Calculated properties

At the PW91 level, ordered Ge$_{0.875}$Si$_{0.125}$ (P3m1) (remark: doubtful: the gap is so narrow that the bands may be crossed or inverted) shows a theoretical E$_g$ of 0.11 eV.

According to HSE03, a 2D sheet of Sc$_2$Se$_2$Te (ε$_{biax}$ = -1.5% in plane) has a theoretical E$_g$ of 0.87 eV.

At the LDA level, HfZrIrP (Pm) (in the unit cell of HfZrCoP) shows a theoretical E$_g$ of 0.00 eV.

At the r2SCAN level, Cd$_5$HgSe$_3$Te$_3$ (Cm) (+1% uniaxial deformation along [100], cell otherwise fixed) shows a theoretical E$_g$ of 0.29 eV.

At the BLYP level, VN (P63/mmc) (at 9 GPa) shows a theoretical E$_g$ of 0.00 eV. In the lab, VN (NaCl type, Fm-3m) at ambient pressure shows a band gap of 0 eV (a metal, no gap).

At the PBE0 level, ordered GeS$_{0.25}$Se$_{0.75}$ (Pm) (-1% (001) biaxial strain) shows a theoretical E$_g$ of 1.81 eV. Experiment gives GeS0.25Se0.75 (alloy, Pnma) a band gap of 1.27 eV (nanostructure, diffuse reflectance).

At the HSE06@PBE level, orthorhombic NaTaO$_3$ (Pnma) (uniaxial strain ∥ [001]: +1%) shows a theoretical E$_g$ of 4.36 eV. In experiments on unstrained NaTaO3 (orthorhombic perovskite, Pnma), the band gap is 4.0 eV.

At the revTPSS level, PdNiB$_2$ (Pmn2$_1$) (in the unit cell of FeNiB$_2$) shows a theoretical E$_g$ of 0.00 eV.

At the HSE06 level, KYS$_2$ (R$\bar{3}$m) shows a theoretical E$_g$ of 3.36 eV. Experiment gives KYS2 (R-3m) a band gap of 4.01 eV (doped, band edge in photoluminescence excitation).

According to HSE06, SrZrO$_3$ (Cmcm) has a theoretical E$_g$ of 5.14 eV.

According to r2SCAN, a 2D sheet of HfSeTe has a theoretical E$_g$ of 0.30 eV.

At the HSE06@PBE level, a 2D sheet of InTe shows a theoretical E$_g$ of 2.29 eV.

According to rev-vdW-DF2, Pt$_3$S$_4$Se$_2$ (P$\bar{3}$m1) (+3% (0001) biaxial strain) has a theoretical E$_g$ of 0.00 eV.

At the GW (G0W0@LDA) level, 2H-WSe$_2$ (P6$_3$/mmc) (-3% (0001) biaxial strain, out-of-plane dimension fixed) (remark: doubtful) shows a theoretical E$_g$ of 1.21 eV. When unstrained WSe2 (P63/mmc) is measured, the band gap is 1.2 eV (indirect).

According to revTPSS, Hg$_5$Zn$_3$S$_4$Se$_4$ (Cm) has a theoretical E$_g$ of 0.00 eV.

According to HSE06@PBE, InGaO$_3$ (R3c) (-1.5% (11$\bar{2}$0) biaxial strain) has a theoretical E$_g$ of 3.06 eV. As measured, unstrained InGaO3 (β-Ga2O3 type, C2/m) has a band gap of 3.3 eV (approximate).

According to HSE06@PBE, a sheet of Zr2As2ClBr has a theoretical E$_g$ of 1.74 eV.

According to GW (G0W0@PBEsol), ilmenite MgSnO$_3$ has a theoretical E$_g$ of 4.58 eV. Measurements on MgSnO3 (phase not stated) find an optical gap of 3.38 eV (film, direct allowed, spray-deposited from 1:1 Mg:Sn solution, annealed at 500 C, Tauc plot).

At the HSE06@PBE level, ordered Mg$_{0.5}$Cd$_{0.5}$Se (P3m1) shows a theoretical E$_g$ of 2.11 eV.

According to GW (G0W0@PBE), ordered MoSe$_{1.5}$Te$_{0.5}$ (P3m1) (-2.25% (0001) biaxial strain) has a theoretical E$_g$ of 1.05 eV. In the lab, MoSe1.5Te0.5 (alloy, P63/mmc) shows an optical gap of 1.42 eV (1 layer, photoluminescence peak).

According to rev-vdW-DF2, MoSeTe (P$\bar{3}$m1) (+1.2% (0001) biaxial strain) has a theoretical E$_g$ of 0.39 eV.

At the WC level, MnP-type PtSi (+1.5% uniaxial deformation along [100], cell otherwise fixed) shows a theoretical E$_g$ of 0.00 eV. Measurements on unstrained PtSi (B31, Pnma) find a band gap of 0 eV (a metal, no gap).

According to GW (G0W0@PBE), Ga$_3$PAs$_2$ (Cc) has a theoretical E$_g$ of 1.75 eV.

According to HSE06@PBE, Zr$_2$GeSiO$_8$ (C2/m) has a theoretical E$_g$ of 3.28 eV.

At the GW (G0W0@PBE) level, KNbO$_3$ (P4mm) (uniaxial strain ∥ [110]: -2.25%) shows a theoretical E$_g$ of 2.88 eV.

At the PBE level, ScCd$_4$ (I4/m) (uniaxial strain ∥ [001]: -2%) shows a theoretical E$_g$ of 0.00 eV.

According to PBE, SrPbNb$_2$O$_6$ (P4/mmm) (+3% (001) biaxial strain, out-of-plane dimension fixed) has a theoretical E$_g$ of 0.00 eV.

At the PBEsol level, Ti$_4$FeS$_8$ (C2/m) shows a theoretical E$_g$ of 0.00 eV.

According to r2SCAN+D3(BJ), ordered Mg$_{0.5}$Zn$_{0.5}$O (P3m1) has a theoretical E$_g$ of 2.22 eV. In the lab, Mg0.5Zn0.5O (alloy) shows a band gap of 4.5 eV (film, metastable solid solution).

At the PBEsol level, PbHf$_3$O$_4$H$_6$ (Fm$\bar{3}$m) (pressurized to 12 GPa) shows a theoretical E$_g$ of 1.42 eV.

According to PBE, TlSe (P6$_3$/mmc) (+1% (0001) biaxial strain) has a theoretical E$_g$ of 0.00 eV. In experiments on unstrained TlSe (tetragonal, I4/mcm), the band gap is 0.75 eV.

According to HSE06, BaSrTi$_2$O$_6$ (Pmm2) has a theoretical E$_g$ of 3.28 eV. As measured, Ba0.5Sr0.5TiO3 (alloy, Pm-3m) has an optical gap of 3.96 eV (film).